Simulation summary

Sc2GeSiO7 [Cm], at 12 GPa / PBEsol / calculated smallest valence-to-conduction band gap at the same k-point 4.912 eV
tetragonal Ge2SnTiO6 [P4/mmm] / revPBE / calculated smallest valence-to-conduction band gap at the same k-point 2.022 eV
Al4Se3S [P3m1], +2.4% biaxial strain in the (0001) plane / PBE+D3(BJ) / calculated smallest valence-to-conduction band gap at the same k-point 1.671 eV
PbZrO3 [Amm2], -1.6% biaxial strain in the (010) plane / HSE06@PBE / calculated smallest valence-to-conduction band gap at the same k-point 3.997 eV
tetragonal BaTiO3 [P4mm], +1.5% biaxial strain in the (100) plane, other dimensions held / GW (G0W0@PBE) / calculated smallest valence-to-conduction band gap at the same k-point 3.739 eV [measured: unstrained BaTiO3 (P4mm): smallest direct gap 3.05 eV (298 K, optical absorption)]
trigonal ordered BiTe0.5Se0.5 [P3m1] / r²SCAN+rVV10 / calculated smallest valence-to-conduction band gap at the same k-point 0.328 eV
trigonal Zn2MgO3 [P3m1] / HSE06@PBE / calculated smallest valence-to-conduction band gap at the same k-point 3.102 eV [measured: Zn2MgO3 (alloy, P63mc): band gap 3.99 eV (film, optical transmission)]
cubic ordered In0.75Ga0.25P [P-43m] / r2SCAN / calculated smallest valence-to-conduction band gap at the same k-point 1.225 eV [measured: In0.75Ga0.25P (P63mc): band gap 1.6 eV (nanostructure, 10 K, photoluminescence assigned to band-to-band emission)]
Cs2TaNbO6 [Fm-3m], at 2.5 GPa / HSE06@PBE / calculated smallest valence-to-conduction band gap at the same k-point 3.265 eV
tetragonal SnHfO4 [P-4m2] / HSE06@PBE / calculated smallest valence-to-conduction band gap at the same k-point 3.670 eV
BiScSe2Te, sheet / HSE06 / calculated smallest valence-to-conduction band gap at the same k-point 1.243 eV
MgS [P4/nmm], at 2 GPa / PBEsol / calculated smallest valence-to-conduction band gap at the same k-point 1.953 eV
LaBiAl2O6 [P-3m1] / HSE06@PBE / calculated smallest valence-to-conduction band gap at the same k-point 3.857 eV
cubic perovskite lead metastannate / HSE06 / calculated smallest valence-to-conduction band gap at the same k-point 4.164 eV [measured: PbSnO3 (Fd-3m): band gap 2.8 eV (powder, UV-vis diffuse reflectance)]
Cs2HgO2 [I4/mmm], +1% biaxial strain in the (001) plane / PBE0@PBE / calculated smallest valence-to-conduction band gap at the same k-point 4.348 eV
dolomite MgCaC2O6, -1.2% (0001) biaxial strain / HSE06@PBE / calculated smallest valence-to-conduction band gap at the same k-point 7.702 eV
tetragonal PZT 50/50 [P4/mmm], relaxed from Cmmm / PBE / calculated smallest valence-to-conduction band gap at the same k-point 2.287 eV
trigonal LuAlO3 [P3m1] / PBE / calculated smallest valence-to-conduction band gap at the same k-point 2.373 eV
ZnSiN2 [R3m] / HSE06 / calculated smallest valence-to-conduction band gap at the same k-point 1.969 eV
hexagonal Sc2BeP2Se [P-6m2] / HSE06 / calculated smallest valence-to-conduction band gap at the same k-point 2.218 eV
cubic B3AlN4 [P-43m] / HSE06 / calculated smallest valence-to-conduction band gap at the same k-point 5.013 eV
orthorhombic TaYBa2F12 [C222], uniaxial strain ε = -2% along [010] / HSE06@PBE / calculated smallest valence-to-conduction band gap at the same k-point 7.368 eV
monoclinic NbScBa4Se8 [C2/m] / PBE (remark: doubtful: the gap is so narrow that the bands may be crossed or inverted) / calculated smallest valence-to-conduction band gap at the same k-point 0.127 eV
titanium disulfide, sheet, keeping the TiSe2 lattice / HSE06 / calculated smallest valence-to-conduction band gap at the same k-point 1.363 eV
hexagonal PbScAsI2 [P-6m2] / HSE06 / calculated smallest valence-to-conduction band gap at the same k-point 1.367 eV
orthorhombic AlInZnO4 [Imma] / LAK / calculated smallest valence-to-conduction band gap at the same k-point 3.055 eV
trigonal K2Sb2Al2O7 [P-3m1], applied [1-100]–[0001] shear of +2.4% / HSE06@PBE / calculated smallest valence-to-conduction band gap at the same k-point 4.713 eV
cubic perovskite HfSnO3, pressure: 12 GPa / PBE0@PBE / calculated smallest valence-to-conduction band gap at the same k-point 3.312 eV
GeSi2 [Cm], +1.6% uniaxial strain along [010] / optB88-vdW / calculated smallest valence-to-conduction band gap at the same k-point 0.450 eV
In3Ga2P4As [R3m], at 4 GPa / PBE+D3 / calculated smallest valence-to-conduction band gap at the same k-point 0.684 eV
tetragonal CsBrF [I4/mmm] / HSE03 / calculated smallest valence-to-conduction band gap at the same k-point 3.802 eV
tetragonal alumina [P-4m2] / PBEsol / calculated smallest valence-to-conduction band gap at the same k-point 0.318 eV [measured: Al2O3 (R-3c): band gap 8.8 eV]